{"formula": "orthorhombic LaScAl4", "sg": "Pmma", "case": "substitutional Si impurity at the Al site (site 1 of 3), 1 in 16", "xc": "PBEsol", "DOS within ~0.4 eV of EF [states/eV per atom]": 0.539}
{"formula": "orthorhombic Zr4PN2", "sg": "Cmcm", "case": "substitutional C impurity at the N site, 1 in 8", "xc": "HISS", "DOS within ~0.4 eV of EF [states/eV per atom]": 0.315}
{"formula": "tetragonal Ta2Si", "sg": "I4/mcm", "xc": "HSE12s", "DOS within ~0.4 eV of EF [states/eV per atom]": 0.439}
{"formula": "monoclinic Sn3Ge8Si3", "sg": "Cm", "case": "substitutional In impurity at the Ge site (site 5 of 8), 1 in 16", "xc": "LDA", "remark": "doubtful: it includes the strain energy of another functional's geometry", "energy of substitution [eV]": 0.37}
{"formula": "rhombohedral ordered YTe0.5Se0.5", "sg": "R3m", "xc": "MS-B86bl", "remark": "doubtful", "DOS within ~0.4 eV of EF [states/eV per atom]": 0.354}
{"formula": "hexagonal Ni6CuGe", "sg": "P-6m2", "case": "neutral missing Ni atom (site 2 of 2), 24-atom cell", "xc": "r2SCAN", "DOS within ~0.4 eV of EF [states/eV per atom]": 0.966, "spin polarisation near the Fermi level [%]": -48.62, "maximum atom-resolved spin moment [μB]": 0.460}
{"formula": "tetragonal InBN2", "sg": "I-42d", "case": "(110) facet, 9.5 Å film", "xc": "PBEsol", "surface energy [J/m²]": 1.34}
{"formula": "tetragonal Mg4CuZn", "sg": "I422", "case": "(100) facet, 9.8 Å film", "xc": "r2SCAN", "surface energy [J/m²]": 1.06}
{"formula": "tetragonal Fe2B", "sg": "I4/mcm", "xc": "PBEsol", "length of lattice vector a [angstrom]": 4.983, "unit-cell parameter c [angstrom]": 4.156, "ρ_calc [g cm⁻³]": 7.884, "avg. NN distance rNN [angstrom]": 2.113, "closest atom–atom distance [angstrom]": 2.078, "observed": "a = 5.109, c = 4.248 Å (CuAl2 type), density 7.32 g/cm³ (tetragonal)"}
{"formula": "tetragonal Zr3GeO8", "sg": "I-42m", "case": "substitutional Ru impurity at the Ge site, 1 in 4", "xc": "r2SCAN", "length of lattice vector a [angstrom]": 5.026, "unit-cell parameter c [angstrom]": 10.47, "average nearest-neighbor distance at the 4-coordinate dopant site [angstrom]": 1.903, "relative change in mean atomic volume [%]": 0.257}
{"formula": "monoclinic Sb2Se3", "sg": "P21/c", "case": "two-dimensional (2D) nanosheet, 1 layer", "xc": "rVV10", "ionization potential [eV]": 5.21, "observed": "Sb2Se3 (orthorhombic, Pbnm setting, Pnma): ionisation energy 5.13 eV ((100) face, XPS valence band edge and secondary electron cut-off)"}
{"formula": "monoclinic Ga7P5Sb2", "sg": "Cm", "case": "substitutional Sn impurity at the Ga site (site 3 of 7), 1 in 21", "xc": "vdW-DF3-opt2", "remark": "doubtful: it includes the strain energy of another functional's geometry", "energy of substitution [eV]": 1.20}